{"compound": "c-indium(III) oxide", "experiment": "a = 10.117 Å (cubic bixbyite)", "method": "AM05", "length of lattice vector a [Å]": 10.167}
{"compound": "Ti₂AlC MAX phase", "space_group": "P6₃/mmc, No. 194", "experiment": "a = 3.056, c = 13.623 Å", "method": "OFR2", "length of lattice vector a [Å]": 3.048, "lattice constant c [Å]": 13.642}
{"compound": "RuO2", "space_group": "P42/mnm", "experiment": "a = 4.491, c = 3.106 Å (tetragonal)", "method": "revPBE", "length of lattice vector a [Å]": 4.552, "lattice constant c [Å]": 3.127}
{"compound": "cesium thiocyanate", "space_group": "Pnma, No. 62", "experiment": "a = 7.978, b = 6.332, c = 8.332 Å (diffraction, on the paper's own axes)", "method": "MS2", "length of lattice vector a [Å]": 8.114, "lattice parameter b [Å]": 6.352, "lattice constant c [Å]": 8.380}
{"compound": "tetragonal CsAuI₃ perovskite", "experiment": "a = 8.284, c = 12.092 Å (297 K, diffraction)", "method": "r2SCAN+D4", "length of lattice vector a [Å]": 8.287, "lattice constant c [Å]": 12.130}
{"compound": "Nb₂AlC MAX phase", "space_group": "P6₃/mmc, No. 194", "experiment": "a = 3.1, c = 13.8 Å (MAX phase)", "method": "AM05", "length of lattice vector a [Å]": 3.083, "lattice constant c [Å]": 13.869}
{"compound": "Ba₂In₂Se₅", "space_group": "Pbca, No. 61", "experiment": "a = 12.225, b = 13.657, c = 13.182 Å (diffraction, on the paper's own axes)", "method": "DFT (PBEsol)", "length of lattice vector a [Å]": 12.208, "lattice parameter b [Å]": 13.540, "lattice constant c [Å]": 13.095}
{"compound": "fangite (Tl₃AsS₄)", "experiment": "a = 8.894, b = 10.855, c = 9.079 Å (diffraction, on the paper's own axes)", "method": "rev-vdW-DF2", "length of lattice vector a [Å]": 8.933, "lattice parameter b [Å]": 10.858, "lattice constant c [Å]": 9.152}